Calculated properties

Formula	Symmetry	System	measured	Theory	Result
zinc-blende gallium phosphide	F-43m, no. 216	neutral P antisite on the Ga site, 32-site supercell	undoped GaP (zincblende, F-43m): band gap = 2.27 eV (300 K)	HSE06+D3(BJ)	theoretical largest eigenvalue gap in the neighborhood of the Fermi level 0.877 eV; theoretical E_gap (HOMO-LUMO) 0.632 eV
kyanite (Al2SiO5)	P-1, no. 2	-	band gap = 9.4 eV (kyanite, 300 K, normal-incidence specular reflectance)	HSE06@PBE	theoretical largest eigenvalue gap in the neighborhood of the Fermi level 7.740 eV; theoretical E_gap (HOMO-LUMO) 7.740 eV
Mg3ZnSe4	R-3m	neutral Mg-on-Zn antisite, 32-atom cell	-	HSE06@PBE	theoretical largest eigenvalue gap in the neighborhood of the Fermi level 1.762 eV; theoretical E_gap (HOMO-LUMO) 1.762 eV
CsCNS	Pnma, no. 62	Al-on-C substitution, site fraction 1/8	-	GGA-PBE	theoretical largest eigenvalue gap in the neighborhood of the Fermi level 1.925 eV; theoretical E_gap (HOMO-LUMO) 0.609 eV
Cd4ZnS3Se2	Cm	-	-	WC	theoretical largest eigenvalue gap in the neighborhood of the Fermi level 0.445 eV; theoretical E_gap (HOMO-LUMO) 0.445 eV
Sn2SSe3	P3m1	-	-	HSE	theoretical largest eigenvalue gap in the neighborhood of the Fermi level 1.183 eV; theoretical E_gap (HOMO-LUMO) 1.183 eV
CdZn5S3Se3	P3m1, no. 156	neutral S antisite on the Se site (next to 3 Cd and 1 Zn), 36-site supercell	-	HSE06@PBE	theoretical largest eigenvalue gap in the neighborhood of the Fermi level 1.989 eV; theoretical E_gap (HOMO-LUMO) 1.989 eV
Y6O8Cl	P1, no. 1	distant pair	-	AM05	theoretical largest eigenvalue gap in the neighborhood of the Fermi level 3.238 eV; theoretical E_gap (HOMO-LUMO) 0.637 eV
ordered Hf0.25Zr0.75O2	Amm2, no. 38	-	-	HSE06@PBE	theoretical largest eigenvalue gap in the neighborhood of the Fermi level 6.165 eV; theoretical E_gap (HOMO-LUMO) 6.165 eV
HfSn2SiO8	C2/m, no. 12	-	-	HSE06@PBE	theoretical largest eigenvalue gap in the neighborhood of the Fermi level 3.898 eV; theoretical E_gap (HOMO-LUMO) 3.898 eV
double perovskite Sr2ZnMoO6	I4/m, no. 87	-	band gap = 2.7 eV (powder, diffuse reflectance)	GGA-PBE	theoretical largest eigenvalue gap in the neighborhood of the Fermi level 2.212 eV; theoretical E_gap (HOMO-LUMO) 2.212 eV
α-LiFeO2-type lithium indium oxide	-	ε_biaxial = +1.2%, strain plane (001)	unstrained LiInO2 (tetragonal, I41/amd): band gap = 4.0 eV (powder, UV-vis diffuse reflectance)	GGA-PBEsol	theoretical largest eigenvalue gap in the neighborhood of the Fermi level 1.962 eV; theoretical E_gap (HOMO-LUMO) 1.962 eV
ordered Ge0.3Si0.7	Cm, no. 8	Ga-on-Ge substitution (site 1 of 3), site fraction 1/9	Ge0.3Si0.7 (alloy, amorphous): optical gap = 1.55 eV (film, hydrogenated (a-Si1-xGex:H), glow discharge)	GGA-PBEsol	theoretical largest eigenvalue gap in the neighborhood of the Fermi level 0.225 eV; theoretical E_gap (HOMO-LUMO) 0.000 eV
ScAl2N3	P6_3mc, no. 186	Hg-on-Sc substitution, site fraction 1/6	-	GGA-PBEsol	theoretical largest eigenvalue gap in the neighborhood of the Fermi level 2.606 eV; theoretical E_gap (HOMO-LUMO) 0.000 eV
Ba3ZrTi2O9	P-3m1, no. 164	-	-	GGA-PBEsol	theoretical largest eigenvalue gap in the neighborhood of the Fermi level 2.067 eV; theoretical E_gap (HOMO-LUMO) 2.067 eV
CdZn2O3	R3, no. 146	P-on-O substitution (site 2 of 4), site fraction 1/12	-	PBE0	theoretical largest eigenvalue gap in the neighborhood of the Fermi level 0.457 eV; theoretical E_gap (HOMO-LUMO) 0.000 eV; net magnetic moment of the simulation cell (spin only) 1 μ_B; maximum site-projected spin moment 0.298 μ_B